Simulation summary

Ga₄SnAs₂Se (I4̄2m, No. 121)
functional: DFT-r2SCAN
calculated smallest direct gap: 0.521 eV

BeCu2SnS4 (I-42m)
functional: DFT-HSE06
calculated smallest direct gap: 1.287 eV

In₂AlGaSe₄ (I4̄2m, No. 121)
functional: DFT-HSE06
calculated smallest direct gap: 0.385 eV

delafossite ScCuO₂ (R3̄m, No. 166)
functional: DFT-HSE06
calculated smallest direct gap: 3.687 eV
experiment: optical gap 3.88 eV (3-layer polytype, powder, UV-vis absorption spectra)

h-BN (P6₃/mmc, No. 194), uniaxially strained by +1.5% along [11̄00], zero transverse strain
functional: DFT-HSE06
calculated smallest direct gap: 5.957 eV
experiment: BN (hexagonal (layered), P63/mmc): smallest direct gap 6.42 eV (film, 300 K, photocurrent excitation spectroscopy)

Na₂ScInBr₆ (R3, No. 146)
functional: DFT-PBEsol
calculated smallest direct gap: 2.260 eV

HfZr₂SiC₄ (P3m1, No. 156), biaxially strained by +0.75% in the (112̄0) plane
functional: DFT-r2SCAN
calculated smallest direct gap: 1.198 eV

zinc blende ZnS, uniaxially strained by +2% along [001], zero transverse strain
functional: HISS
calculated smallest direct gap: 3.794 eV
experiment: unstrained ZnS (sphalerite, F-43m): band gap 3.6 eV (at Γ)

ScGaN2 (P-3m1), on the lattice of ScAlN2
functional: DFT-r2SCAN
calculated smallest direct gap: 1.294 eV

As₂Se₃ (P3̄m1, No. 164), under 1 GPa pressure
functional: PBEsol+D3
calculated smallest direct gap: 0.180 eV
experiment: As2Se3 (phase not stated) at ambient pressure: smallest direct gap 2.0 eV (single crystal, 300 K, optical absorption)

HfSnPt₂Se₈ (P2/m, No. 10), -2.4% [100] uniaxial strain
functional: vdW-DF-cx
calculated smallest direct gap: 0.613 eV

RbNaTeI₆ (P312, No. 149)
functional: PBEsol+D4
calculated smallest direct gap: 1.901 eV